When a free-standing 2D crystal of FePS₃ is calculated with DFT (PBEsol), the lattice constant a is 5.750 Å, the mean distance to the nearest neighbour is 2.120 Å, the height between the outermost atoms is 3.051 Å and the mean distance from Fe to its 6 nearest neighbours is 2.419 Å.

In experiments on Zr (P63/mmc), the work function is 4.05 eV (photoelectric measurement). When the (11-20) surface of α-Zr (P63/mmc) (6.4 Å film) is calculated with BLYP (remark: doubtful: the cells may differ in a second way, such as a distortion that only some of them made, so their differences needn't come from the stated change), the work function is 3.0 eV.

When ordered Ta₀.₃₇₅Nb₀.₆₂₅ (Pmmm) is calculated with optB88-vdW, the density of states within about 0.4 eV of the Fermi level is 1.421 states/eV per atom.

We ran DFT (PBE) on NaLiTiCoO₄ (Cm) and found that its largest spin moment on one atom is 2.541 μB.

We ran DFT-LDA on a sheet of SnO (Pmn21) (2 layers) (remark: doubtful: this method may have relaxed the cell to another structure than the given one) and found that its hole mass (harmonic mean over directions) is 3.810 m_e.

When Sr₄SiIBr₃ (P-43m) is calculated with DFT-LDA, the calculated gap between filled and empty levels is 0.075 eV.

Experimentally, bulk Fe2AlB2 (Cmmm) has a band gap of 0 eV (metallic, no gap). When the (100) surface of Fe2AlB2 (Cmmm) (5.8 Å film) is calculated with r2SCAN meta-GGA, the calculated band gap is 0.0 eV.

When ordered PbHf₀.₅Ti₀.₅O₃ (I4/m) is calculated with MS2 (remark: doubtful), the mean electron effective mass is 0.28 electron masses.

We ran DFT (PBE) on Si₂CGe (11-20) (P3m1) (slab thickness = 6.9 Å) and found that its surface energy is 0.3 J/m².

We ran DFT-LDA on a free-standing 2D crystal of In₁₂TeSe₁₀S and found that its ionization potential is 6.1 eV.

When ordered Mg₀.₂₅Zn₀.₇₅O (010) (Amm2) (slab thickness = 4.0 Å) is calculated with DFT (PBE), the work function is 5.6 eV.

When InP (P63mc) is measured, the band gap is 1.42 eV (nanostructure, 300 K, photoluminescence). We ran HSE06@PBE on wurtzite InP (11-20) (P6₃mc) (slab thickness = 6.3 Å) and found that its calculated smallest direct gap is 2.065 eV.

When a sheet of Janus PtSSe (P3m1) (2 layers) is calculated with PBE+D3(BJ), the mean distance to the nearest neighbour is 2.448 Å, the height between the outermost atoms is 7.415 Å and the mean spacing of the layers is 4.862 Å.

When Mo₃VS₈ (Pmm2) is calculated with PBE+D3(BJ), the calculated band gap is 0.0 eV.

When MgCd₂SeTe₂ (11-20) (P3m1) (slab thickness = 6.8 Å) is calculated with DFT-LDA, the electron affinity is 4.1 eV.

When ordered Cd₀.₅Hg₀.₅Te (11-20) (P3m1) (slab thickness = 9.2 Å) is calculated with DFT-LDA, the electron affinity is 4.4 eV.

We ran vdW-DF2 on a free-standing 2D crystal of W₂MoS₃Se₃ (Cm) (1L) (remark: doubtful) and found that its electron affinity is 4.6 eV.

Experimentally, bulk SnS (orthorhombic, Pnma) has a band gap of 1.1 eV (approximate). We ran DFT (PBE) on α-SnS (110) (Pnma) (slab thickness = 5.7 Å) and found that its calculated band gap is 1.0 eV.

When Al₂NP (11-20) (P3m1) (slab thickness = 3.5 Å) is calculated with DFT (PBEsol), the surface energy is 0.5 J/m².

We ran HSE03 on a neutral native S interstitial in ordered SnS₁.₅Se₀.₅ (P-1) (24-atom host supercell) and found that its calculated widest gap near the Fermi level is 0.799 eV and its calculated gap between filled and empty levels is 0.799 eV.

When the (001) surface of rock-salt SrS (Fm-3m) (14.9 Å film) is calculated with DFT (PBEsol), the surface energy is 0.4 J/m².

We ran DFT (PBEsol) on InGaAl2Se6 (P1) and found that its calculated widest gap near the Fermi level is 0.764 eV and its calculated gap between filled and empty levels is 0.764 eV.

When ordered Ge₀.₅Si₀.₅O₂ (001) (P2₁) (slab thickness = 14.1 Å) is calculated with DFT (PBEsol), the electron affinity is 5.2 eV.

When Ta₂VSi₆ (001) (C222) (slab thickness = 19.6 Å) is calculated with DFT (PBE), the density of states within about 0.2 eV of the Fermi level is 0.631 states/eV per atom.

In the lab, ZnTe (zincblende, F-43m) shows an electron affinity of 3.53 eV. When the (11-20) surface of wurtzite ZnTe (P63mc) (4.3 Å film) is calculated with BLYP, the electron affinity is 2.1 eV.

Experiment gives HfNCl (R-3m) a smallest direct gap of 4.0 eV (powder, optical spectroscopy). When β-HfNCl is calculated with r2SCAN+rVV10, the calculated smallest direct gap is 2.873 eV.

We ran HSE06@PBE on a (001)-oriented film of NaCl (film thickness ~14 Å) and found that its electron affinity is 1.4 eV.

We ran BLYP on a neutral vacancy on the N sublattice (next to 1 Si) in ordered Sn₁.₅Si₁.₅N₄ (P-6) (28-atom host supercell) (remark: doubtful) and found that its net spin moment of the cell is 0.221 μB and its largest spin moment on one atom is 0.052 μB.

We ran PET-OMat-S (machine-learned potential) on TaWMo₂Si₈ (Cmm2) and found that its shear modulus (Hill average) is 152.4 GPa, its Young's modulus (Hill average) is 364.1 GPa, its Poisson's ratio (Hill average) is 0.195, its longitudinal speed of sound in a polycrystal is 7.186 km/s, its transverse speed of sound in a polycrystal is 4.425 km/s and its elastic Debye temperature is 604.6 K.

We ran rev-vdW-DF2 on Te-site P (next to 3 Sc) in Sc₂Ge₂Te₅ (P-3m1) (1 of 20 replaced) and found that its lattice constant a is 4.149 Å, its mean distance from the doped site to its 3 nearest neighbours is 2.495 Å and its change in volume per atom is -1.389 %.

We ran DFT (PBEsol) on Se substituting for P (site 3 of 5) in In5GaP5Sb (P3m1) (20% Se) and found that its calculated gap between filled and empty levels is 0.000 eV.

We ran rev-vdW-DF2 on Al-site Ge in AlB₃N₄ (Pm) (1 of 4 replaced) and found that its net spin moment of the cell is 0.999 μB and its largest spin moment on one atom is 0.233 μB.